Calculated properties

Compound & Space group & System & expt. & Theory & Remark & Result \\
\hline
MgZn2O3 & P3m1 & N substituting for O (site 3 of 6), 16.7% N & MgZn2O3 (alloy, P63mc): band gap 3.99 eV (film, optical transmission) & PBEsol & doubtful & calculated widest DOS gap near the Fermi level EF 0.358 eV \\
BiMnSbTe₄ & R3m, #160 & - & - & r²SCAN+rVV10 & - & net magnetization 0.71 μB/atom \\
Ga₃PSb₂ & Imm2, #44 & (0 1 0) slab, 19.0 Å thick & - & PET-OMat-S (machine-learned potential) & - & surface energy 0.44 J/m^2 \\
PbSrTi2O6 & P4mm & Bi substituting for Sr, 1 in 4 & - & PET-OMat-S (machine-learned potential) & - & substitutional energy 4.30 eV \\